## MgCNi3 (Pm-3m, #221)
SCAN results
theoretical band gap Eg: 0.00 eV
lab value: band gap = 0 eV (perovskite, a metal, no gap)

## wurtzite AlP (P63mc)
HSE06 results
theoretical band gap Eg: 2.70 eV
lab value: AlP (zincblende, F-43m): band gap = 2.42 eV (300 K, indirect)

## h-boron nitride, uniaxial strain ∥ [1-100]: +3.6%, transverse dimensions constant
GW (G₀W₀@PBE) results
theoretical band gap Eg: 4.84 eV
lab value: unstrained BN (hexagonal, P63/mmc): band gap = 5.9 eV

## calcium fluoride (CaF2) (Pnma, #62)
HSE06@PBE results
theoretical band gap Eg: 9.61 eV
lab value: CaF2 (Fm-3m): band gap = 12.1 eV (bulk)

## LiAgP2S6 (C2, #5)
PBE results
theoretical band gap Eg: 1.21 eV

## 3R-molybdenum disulfide (R3m, #160), under biaxial strain of -2% in the (0001) plane
HSE06@PBE results
theoretical band gap Eg: 1.32 eV

## ScInN2 (R-3m, #166), +2% biaxial (0001) strain at constant perpendicular cell length
LAK results
theoretical band gap Eg: 2.49 eV

## GaAlN2 (Pmn21, #31), under biaxial strain of -0.8% in the (001) plane
HSE06@PBE results
theoretical band gap Eg: 4.10 eV

## tetragonal zircon bismuth vanadate, +2.4% biaxial (001) strain at constant perpendicular cell length
LDA results
theoretical band gap Eg: 2.79 eV

## LaLuO3 (P3m1)
HSE06@PBE results
theoretical band gap Eg: 5.86 eV
lab value: LaLuO3 (Pnma): optical gap = 5.6 eV (at an unstated temperature, on a single crystal)

## zinc metastannate (ZnSnO3) (R32, #155), at 7.5 gigapascals
r²SCAN results
theoretical band gap Eg: 2.05 eV
lab value: ZnSnO3 (R-3) at ambient pressure: band gap = 3.7 eV (powder, optical absorption)

## Pb2HfTiO6 (Pmm2, #25)
PBE results
theoretical band gap Eg: 2.30 eV

## Ta5VN3 (Cm, #8)
r2SCAN+rVV10 results
theoretical band gap Eg: 0.00 eV

## Cd2AsBr, isolated sheet, +2.4% in-plane uniaxial strain perpendicular to the shortest lattice vector
r²SCAN results
remark: doubtful: so small a gap may close between the k-points
theoretical band gap Eg: 0.07 eV

## CuP2BiSe6 (P-31c, #163), under uniaxial strain of -1.5% in the [11-20] direction
revPBE+D3 results
theoretical band gap Eg: 0.55 eV
lab value: unstrained CuP2BiSe6 (P-31c): band gap = 1.2 eV (powder, 295 K, diffuse reflectance)

## Hf2Ti3C5 (R-3m, #166)
r²SCAN results
theoretical band gap Eg: 0.00 eV

## hexagonal lithium antimonide
GW (G₀W₀@PBE) results
theoretical band gap Eg: 1.08 eV
lab value: band gap = 1.0 eV (α, Na3As type, thermal gap, approximate)

## Ta2ZnGe (Pmmm, #47)
LDA results
theoretical band gap Eg: 0.00 eV

## stannite Cu2HgGeS4, under biaxial strain of -2% in the (001) plane
PBEsol results
remark: doubtful: the gap is so narrow that the bands may be crossed or inverted
theoretical band gap Eg: 0.14 eV
lab value: unstrained Cu2HgGeS4 (high-temperature orthorhombic, Pmn21): band gap = 1.6 eV

## MnHI (P63/mmc, #194)
PBEsol results
theoretical band gap Eg: 0.00 eV

## Pb2ZrHfO6 (Fm-3m, #225), with the lattice vectors of Pb2ZrTiO6
PBEsol results
theoretical band gap Eg: 2.36 eV

## La2ZnSiO6 (P4/mmm, #123)
HSEsol results
theoretical band gap Eg: 2.13 eV

## In3GaTe2Se2 (C2, #5)
HSE06 results
theoretical band gap Eg: 0.69 eV

## silver chloride (AgCl) (P63mc, #186)
HSE06 results
theoretical band gap Eg: 2.78 eV
lab value: AgCl (Fm-3m): band gap = 3.2 eV (298 K)